Simulation summary

Calculations on NbTaAsP in Imm2, no. 44 (under biaxial strain of -2.4% in the (100) plane) with PET-MAD-S 1.6 (machine-learned potential) yield a strain-induced change in total energy of 17.91 meV per atom and a mean in-plane stress (negative in compression) of -7.350 GPa.

With PBE+D3(BJ)-ATM, we obtain for rutile GeO2 in P42/mnm, no. 136 ((001) in-plane biaxial strain of +1%, no out-of-plane cell relaxation) a lowest optical phonon frequency at Γ (imaginary shown as negative) of 152.7 cm⁻¹.

Calculations on CuBiNF in R3m with DFT-LDA yield an enthalpy of formation of -0.22 eV atom⁻¹.

Calculations on Co3Fe4Mn in Cmm2, no. 35 with MACE-MPA-0 (machine-learned potential) yield a B0 of 172 GPa.

Calculations on SnGe3Se3Te in Pm, no. 6 (+1.8% [100]/[010] shear strain) with rev-vdW-DF2 (remark: doubtful: the gap is so narrow that the bands may be inverted) yield a directional harmonic mean hole mass ⟨1/mh*⟩⁻¹ of 0.251 m_e.

As measured, NiSi2 (Fm-3m) has a plasma energy of 4.6 eV (Drude fit to optical constants). Calculations on NiSi2 in Fm-3m with DFT (PBE) yield an electronic density of states near the Fermi level (within about 0.2 eV) of 0.304 states/eV per atom, a ⟨vF⟩ of 6.867 10⁵ m/s, a Drude ħω_p (rms average over x, y and z) of 5.706 eV and an orientationally averaged ρλ figure of merit of 12.36 10⁻¹⁶ Ω m².

With HSE06 hybrid DFT, we obtain for InGaScAlO6 in Cm (at 2.5 GPa) a calculated minimum vertical band gap of 4.529 eV.

Experiment gives NbN (cubic, Fm-3m) a density of 8.47 g/cm³ (298 K). With DFT-LDA, we obtain for zinc-blende NbN a density of 6.854 g cm⁻³, an average nearest-neighbour interatomic distance of 2.034 Å, a lattice parameter a of 4.697 Å and a minimum Nb–neighbor distance d_min of 2.034 Å.

With MACE-MPA-0 (machine-learned potential), we obtain for FeNi2 in Cmmm an enthalpy of formation of -0.07 eV atom⁻¹.

Experiment gives unstrained InGaP2 (alloy, F-43m) a highest zone-centre phonon of 372 cm⁻¹ (infrared transmission). With MACE-MPA-0 (machine-learned potential), we obtain for CuPt-ordered InGaP2 in R3m (+1.5% biaxial strain in the (0001) plane) (remark: without LO-TO splitting) an ω_max(Γ) of 338 cm⁻¹.

When SiC (24-layer polytype, R3m) is measured, the volume is 10.37 Å³/atom (diffraction). With r2SCAN meta-GGA, we obtain for 4H-SiC a volume per atom of 10.3 Å³/atom.

Calculations on AsTe in Fm-3m, no. 225 with DFT (PBE) yield an electronic density of states near the Fermi level (within about 0.2 eV) of 0.548 states/eV per atom and a ⟨vF⟩ of 14.68 10⁵ m/s.

With DFT (PBE), we obtain for Al3AsSb2 in Imm2, no. 44 (under biaxial strain of -2% in the (001) plane) a strain-induced change in total energy of 6.318 meV per atom and a mean in-plane stress (negative in compression) of -1.836 GPa.

With PBEsol+U, we obtain for ordered Zr0.25Ti0.75O2 in P2/m, no. 10 (under biaxial strain of -3% in the (010) plane) a calculated band gap of 2.40 eV.

When GaSe0.5S0.5 (alloy, layered hexagonal, P63/mmc) is measured, the highest zone-centre phonon is 340 cm⁻¹ (Raman spectroscopy). Calculations on Ga2SeS in P63mc with PBE+D3(BJ) (remark: without LO-TO splitting) yield an ω_max(Γ) of 335 cm⁻¹.

With PBE+U, we obtain for GaZn2EuGe in P4/nmm, no. 129 a lattice parameter a of 4.294 Å and a c-axis lattice parameter of 11.00 Å.

Calculations on rutile VO2 ((100) in-plane biaxial strain of +1.6%, no out-of-plane cell relaxation) with DFT (PBEsol) yield a magnetic moment of 0.33 μ_B/atom.

With DFT (PBEsol), we obtain for ZnSiN2 in P3m1 a volume per atom of 10.5 Å³/atom.

With DFT (PBE), we obtain for AuNaO2 in C2/m, no. 12 a volume per atom of 14.2 Å³/atom.

With DFT (PBE), we obtain for ZnCd2Se3 in I-4m2, no. 119 a directional harmonic mean hole mass ⟨1/mh*⟩⁻¹ of 0.164 m_e.

With r2SCAN meta-GGA, we obtain for Ti3NbO8 in C2/m, no. 12 (under biaxial strain of -1.2% in the (100) plane) (remark: doubtful: the average over energy may be far from the value at the Fermi level itself, and can even change the other way) an electronic density of states near the Fermi level (within about 0.4 eV) of 0.347 states/eV per atom.

With DFT (PBE), we obtain for Cu6PtAg in P-6m2, no. 187 an enthalpy of formation of -0.03 eV atom⁻¹.

Experiment gives unstrained ZnSO4 (Pnma) a volume of 11.48 Å³/atom (diffraction). With DFT (PBEsol), we obtain for α-ZnSO4 (uniaxial strain ∥ [010]: -1.6%) (remark: doubtful: the cell may not be fully relaxed) a volume per atom of 11.3 Å³/atom.

Calculations on CuRu2 in P4/mmm, no. 123 with revPBE (remark: doubtful: it includes the strain energy of another functional's geometry) yield an enthalpy of formation of 1.06 eV atom⁻¹.

With vdW-DF-cx, we obtain for ZnFeSSe in Cm, no. 8 (under biaxial strain of +0.8% in the (001) plane) a magnetic moment of 0.00 μ_B/atom.

Calculations on PbCrO4 in Cmmm, no. 65 (under biaxial strain of -0.5% in the (001) plane) with DFT-LDA yield an electronic density of states near the Fermi level (within about 0.2 eV) of 0.430 states/eV per atom, a spin polarisation of the electronic states near the Fermi level of 93.59 % and a largest atomic spin magnetic moment of 1.857 μB.

With DFT (PBEsol), we obtain for BiIn2F in P4/nmm, no. 129 an enthalpy of formation of -0.77 eV atom⁻¹.

With r2SCAN meta-GGA, we obtain for Ga4Cl7 in R-3m, no. 166 (at 2 gigapascals) a lattice parameter a of 6.717 Å, a c-axis lattice parameter of 41.19 Å, a density of 3.263 g cm⁻³, an average nearest-neighbour interatomic distance of 2.393 Å, a min. Cl–1NN distance of 2.164 Å and a longest Cl–neighbour distance in the first coordination sphere of 2.351 Å.

With r2SCAN meta-GGA, we obtain for MoTi3Si4 in Pm, no. 6 an electronic density of states near the Fermi level (within about 0.2 eV) of 0.538 states/eV per atom.

With MS2, we obtain for VTaSe5 in P2/m, no. 10 an electronic density of states near the Fermi level (within about 0.4 eV) of 0.584 states/eV per atom, a spin polarisation of the electronic states near the Fermi level of 34.86 % and a largest atomic spin magnetic moment of 1.361 μB.

With DFT (PBEsol), we obtain for TiHfN in Pm, no. 6 an electronic density of states near the Fermi level (within about 0.4 eV) of 0.482 states/eV per atom.

Calculations on Hf2TiGeSi4 in Pm (+2.4% uniaxial strain along [010]) with DFT (PBE) yield a longest Hf–neighbour distance in the first coordination sphere of 3.127 Å and a mean ε_trans of -0.735 %.